Simulation summary

Calculations on vanadium monoselenide (Cmcm, #63) (+3% uniaxial strain along [010]) with WC yield a magnetic moment of 0.00 μB per atom.
With hybrid DFT (HSE06), we obtain for CoAg2Cu2 (I4/mmm, #139) (remark: doubtful: it includes the strain energy of another functional's geometry) an E_form of 0.09 eV per atom.
Calculations on Mo2CrTaN4 (P-3m1, #164) (on the lattice of Mo2CrRuN4) with hybrid DFT (HSE06) yield a stiffness matrix element C33 of 865.1 GPa, a stiffness matrix element C44 of 267.4 GPa, a Voigt-Reuss-Hill Poisson ratio ν_VRH of 0.241, an isotropic aggregate V_P of 8.240 km/s, a polycrystalline transverse sound velocity of 4.816 km/s and an elastic-constant Debye temperature T_D of 753.4 K.
With hybrid DFT (HSE06), we obtain for MoPdTe4 (P21/c, #14) an electronic DOS in a window of about ±0.4 eV centered on the Fermi energy of 0.451 states/eV per atom.
With DFT-LDA, we obtain for In4AlP4Sb (Imm2) (+3% biaxial strain in the (001) plane) a cell volume per atom of 26.2 Å³ per atom.
With DFT (PBEsol), we obtain for La2Fe17 (R-3m, #166) (+2% biaxial strain in the (0001) plane, other dimensions held) a spin polarisation near the Fermi level of -13.79 %, a maximum local spin moment of 2.590 Bohr magnetons, a strain energy of 7.687 meV atom⁻¹ and a ⟨σ_∥⟩ (tension positive) of 3.756 GPa.
With SevenNet-0 (machine-learned potential), we obtain for MgPbSe2 (P4/mmm, #123) a VRH shear modulus G of 29.34 GPa, a Young's modulus E in the Hill approximation of 75.59 GPa, a stiffness matrix element C11 of 93.61 GPa, a stiffness matrix element C12 of 55.11 GPa, a stiffness matrix element C13 of 26.36 GPa and a stiffness matrix element C33 of 132.7 GPa.
Calculations on C20H20F6O4PS12 (P-1, #2) (at 0.5 GPa) with rVV10 yield an electronic DOS in a window of about ±0.4 eV centered on the Fermi energy of 0.066 states/eV per atom.
With DFT (r2SCAN), we obtain for palladium silicide (P63/mmc, #194) a cell volume per atom of 14.2 Å³ per atom. Measurements on Pd2Si (P-62m) find a volume of 13.94 Å³/atom (diffraction).
With rVV10, we obtain for C6H4BrNO (P21, #4) (at 4 GPa) a cell volume per atom of 9.7 Å³ per atom. Experimentally, C6H4BrNO (P21) at ambient pressure has a volume of 11.84 Å³/atom (100 K, diffraction).
With SG4, we obtain for PdAuCu3 (C2/c, #15) an electronic DOS in a window of about ±0.2 eV centered on the Fermi energy of 0.314 states/eV per atom.
Calculations on PbCdSSe (P2/m) with DFT (r2SCAN) yield an electronic DOS in a window of about ±0.2 eV centered on the Fermi energy of 0.118 states/eV per atom.